DFT results

PBEsol predicts that WGe2SiO8 [#35] has a DOS near EF (about ±0.4 eV) of 0.237 states/eV per atom, a shear modulus (VRH average) of 130.2 GPa and a polycrystalline Young's modulus (Hill) of 318.7 GPa.

PBE+D3(BJ) predicts that W3SnSe5Te3 [#6] has a DOS near EF (about ±0.4 eV) of 0.286 states/eV per atom.

PBEsol+D3(BJ) gives LiAg2Al [#225] a DOS near EF (about ±0.4 eV) of 0.250 states/eV per atom.

PBEsol predicts that HfVSiGe [#6] (on the lattice of HfTiSiGe) has a DOS near EF (about ±0.4 eV) of 0.886 states/eV per atom.

PBE predicts that AgO2 [#227] (on the lattice of CuO2) (remark: doubtful) has a DOS near EF (about ±0.4 eV) of 1.035 states/eV per atom.

PBEsol gives HfWN2 [#164] a DOS near EF (about ±0.4 eV) of 0.269 states/eV per atom and an E − E(C2/m ordering) of 33.49 meV atom⁻¹.

Experiment gives MnZn3 (α) an ordered moment of 2.5 μB (for Mn, neutron diffraction). PBEsol predicts that L12 MnZn3 [Pm-3m] (spins alternating (110) planes) has a DOS near EF (about ±0.4 eV) of 0.450 states/eV per atom and a largest atomic spin magnetic moment of 3.083 μ_B.

PBE gives B-phase vanadium dioxide (+2% biaxial strain in the (100) plane) a DOS near EF (about ±0.4 eV) of 0.423 states/eV per atom, a spin polarisation in the vicinity of the Fermi level of 92.10 %, a largest atomic spin magnetic moment of 0.929 μ_B, an energy relative to the unstrained structure of 6.190 meV atom⁻¹ and an average in-plane normal stress (+ tensile, − compressive) of 3.651 GPa.

PBE predicts that Zr2SeTe3 [#156] has a DOS near EF (about ±0.4 eV) of 0.411 states/eV per atom.

LDA gives μ-Nb7Co6 (+1.5% biaxial strain in the (0001) plane) a DOS near EF (about ±0.4 eV) of 1.133 states/eV per atom.

Measurements on unstrained FeWO4 (P2/c) find an ordered moment of 4.75 μB (for Fe, 30 K, neutron powder diffraction). PBEsol predicts that ferberite (FeWO4) [P2/c] (+2.25% shear strain between [100] and [010]) has a DOS near EF (about ±0.4 eV) of 0.463 states/eV per atom, a spin polarisation in the vicinity of the Fermi level of -99.52 %, a largest atomic spin magnetic moment of 3.540 μ_B, an energy relative to the unstrained structure of 0.832 meV atom⁻¹ and a shear stress of 1.161 GPa.

PBEsol gives HfMo2N3 [#12] (-1.6% uniaxial strain along [010]) a DOS near EF (about ±0.4 eV) of 0.360 states/eV per atom.